Task: estimate the hybrid DFT (HSE06) result for C11H14BCoF4 (Cc).
Answer: calculated minimum vertical gap between the valence and conduction bands 4.15 eV and bandgap calculated with spin–orbit coupling (SOC) 4.06 eV

Q: What does hybrid DFT (HSE06) give for SrPtBr6 (C2/c)?
A: The calculated minimum vertical gap between the valence and conduction bands is 2.45 eV, the bandgap calculated with spin–orbit coupling (SOC) is 2.34 eV and the calculated direct gap Eg,dir with spin-orbit coupling included is 2.38 eV.

Task: estimate the hybrid DFT (HSE06) result for Rb4AgAuSb2 (C2/m).
Answer: calculated minimum vertical gap between the valence and conduction bands 1.75 eV, bandgap calculated with spin–orbit coupling (SOC) 1.67 eV and calculated direct gap Eg,dir with spin-orbit coupling included 1.70 eV

Q: What does hybrid DFT (HSE06) give for CsIO3 (cesium iodate) (Pmn21)?
A: The calculated minimum vertical gap between the valence and conduction bands is 4.23 eV, the bandgap calculated with spin–orbit coupling (SOC) is 4.15 eV and the calculated direct gap Eg,dir with spin-orbit coupling included is 4.15 eV.
Measurements on CsIO3 (R3m) find a band gap of 4.2 eV (powder).

Task: estimate the hybrid DFT (HSE06) result for SnSi2O6 (C2/c).
Answer: calculated minimum vertical gap between the valence and conduction bands 5.33 eV, bandgap calculated with spin–orbit coupling (SOC) 5.26 eV and calculated direct gap Eg,dir with spin-orbit coupling included 5.33 eV

Task: estimate the hybrid DFT (HSE06) result for Ra3SeO6 (R-3).
Answer: calculated minimum vertical gap between the valence and conduction bands 4.33 eV, bandgap calculated with spin–orbit coupling (SOC) 4.22 eV and calculated direct gap Eg,dir with spin-orbit coupling included 4.33 eV

Task: estimate the GW (G₀W₀@HSE06) result for beta-CeZnPO.
Answer: calculated minimum vertical gap between the valence and conduction bands 1.77 eV, quasiparticle weight at the valence band maximum 0.69 and Z factor at the conduction band edge 0.80

Q: What does hybrid DFT (HSE06) give for C5H7Br3N2 (P21/c)?
A: The calculated minimum vertical gap between the valence and conduction bands is 5.15 eV and the bandgap calculated with spin–orbit coupling (SOC) is 5.10 eV.

Task: estimate the hybrid DFT (HSE06) result for CuFe2Cl8 (C2/m).
Answer: calculated minimum vertical gap between the valence and conduction bands 2.44 eV

Task: estimate the hybrid DFT (HSE06) result for NaBaPS4 (P21/m).
Answer: calculated minimum vertical gap between the valence and conduction bands 3.44 eV and bandgap calculated with spin–orbit coupling (SOC) 3.39 eV

Task: estimate the hybrid DFT (HSE06) result for NaLaTc2O8 (I-4).
Answer: calculated minimum vertical gap between the valence and conduction bands 1.71 eV

Task: estimate the hybrid DFT (HSE06) result for Na2AlSi3O8(OH) (P-1).
Answer: calculated minimum vertical gap between the valence and conduction bands 6.54 eV and bandgap calculated with spin–orbit coupling (SOC) 6.52 eV

Q: What does hybrid DFT (HSE06) give for BaInIrO6 (P312)?
A: The calculated minimum vertical gap between the valence and conduction bands is 0.94 eV.

Task: estimate the hybrid DFT (HSE06) result for Ba2In2O5 (barium indate) (Pmm2).
Answer: calculated minimum vertical gap between the valence and conduction bands 2.86 eV and bandgap calculated with spin–orbit coupling (SOC) 1.66 eV
Experimentally, Ba2In2O5 (Ima2) has an optical gap of 2.94 eV (at an unstated temperature, by diffuse reflectance spectroscopy, on a polycrystal).

Task: estimate the hybrid DFT (HSE06) result for Na2PbTcF8 (P2/m).
Answer: calculated minimum vertical gap between the valence and conduction bands 3.85 eV

Q: What does hybrid DFT (HSE06) give for K2CaCu2Br6 (C2/m)?
A: The calculated minimum vertical gap between the valence and conduction bands is 3.78 eV and the bandgap calculated with spin–orbit coupling (SOC) is 3.65 eV.

Task: estimate the hybrid DFT (HSE06) result for CsRbAs2S4 (C2).
Answer: calculated minimum vertical gap between the valence and conduction bands 2.77 eV and bandgap calculated with spin–orbit coupling (SOC) 2.72 eV

Q: What does DFT (r2SCAN) give for CsGdZnO3 (Cmcm)?
A: The calculated minimum vertical gap between the valence and conduction bands is 3.44 eV.

Task: estimate the hybrid DFT (HSE06) result for Na3NpO4(OH)2 (Fdd2).
Answer: calculated minimum vertical gap between the valence and conduction bands 3.59 eV, bandgap calculated with spin–orbit coupling (SOC) 3.14 eV and calculated direct gap Eg,dir with spin-orbit coupling included 3.15 eV

Q: What does hybrid DFT (HSE06) give for Ag2MnFe2(PO4)3 (C2/c)?
A: The calculated minimum vertical gap between the valence and conduction bands is 1.11 eV.

Q: What does r²SCAN+U give for Na2LiNpBr6 (R3)?
A: The calculated minimum vertical gap between the valence and conduction bands is 2.81 eV and the bandgap calculated with spin–orbit coupling (SOC) is 2.76 eV.

Q: What does hybrid DFT (HSE06) give for RbLiBeTe2 (I-4m2)?
A: The calculated minimum vertical gap between the valence and conduction bands is 2.92 eV, the bandgap calculated with spin–orbit coupling (SOC) is 2.58 eV and the calculated direct gap Eg,dir with spin-orbit coupling included is 2.63 eV.

Q: What does hybrid DFT (HSE06) give for MgFe2Cl8 (C2/m)?
A: The calculated minimum vertical gap between the valence and conduction bands is 3.49 eV.

Task: estimate the hybrid DFT (HSE06) result for KVBrCl6 (C2).
Answer: calculated minimum vertical gap between the valence and conduction bands 2.36 eV

Q: What does hybrid DFT (HSE06) give for NiPuBr6 (C2/m)?
A: The calculated minimum vertical gap between the valence and conduction bands is 1.88 eV.

Q: What does hybrid DFT (HSE06) give for La2OSeCl2 (Pmc21)?
A: The calculated minimum vertical gap between the valence and conduction bands is 2.85 eV and the bandgap calculated with spin–orbit coupling (SOC) is 2.83 eV.

Task: estimate the hybrid DFT (HSE06) result for Cd2P2Se6 (cadmium phosphorus triselenide) (R-3).
Answer: calculated minimum vertical gap between the valence and conduction bands 2.43 eV and bandgap calculated with spin–orbit coupling (SOC) 2.14 eV
As measured, it has a band gap of 2.29 eV.

Task: estimate the hybrid DFT (HSE06) result for Na2HgI4 (Fd-3m).
Answer: calculated minimum vertical gap between the valence and conduction bands 2.24 eV, bandgap calculated with spin–orbit coupling (SOC) 1.91 eV and calculated direct gap Eg,dir with spin-orbit coupling included 1.91 eV

Q: What does hybrid DFT (HSE06) give for CsNpSeS (P-3m1)?
A: The calculated minimum vertical gap between the valence and conduction bands is 1.43 eV.

Q: What does hybrid DFT (HSE06) give for NaLiBa2Br6 (P21/c)?
A: The calculated minimum vertical gap between the valence and conduction bands is 5.87 eV, the bandgap calculated with spin–orbit coupling (SOC) is 5.71 eV and the calculated direct gap Eg,dir with spin-orbit coupling included is 5.71 eV.

Q: What does GW (G₀W₀@r²SCAN) give for K2NiF4-type calcium orthogermanate (I4/mmm)?
A: The calculated minimum vertical gap between the valence and conduction bands is 6.39 eV, the quasiparticle weight at the valence band maximum is 0.78, the Z factor at the conduction band edge is 0.84, the bandgap calculated with spin–orbit coupling (SOC) is 5.86 eV and the calculated direct gap Eg,dir with spin-orbit coupling included is 6.38 eV.

Q: What does hybrid DFT (HSE06) give for Cs3Cd2SnCl9 (P-3m1)?
A: The calculated minimum vertical gap between the valence and conduction bands is 3.38 eV, the bandgap calculated with spin–orbit coupling (SOC) is 2.27 eV and the calculated direct gap Eg,dir with spin-orbit coupling included is 3.36 eV.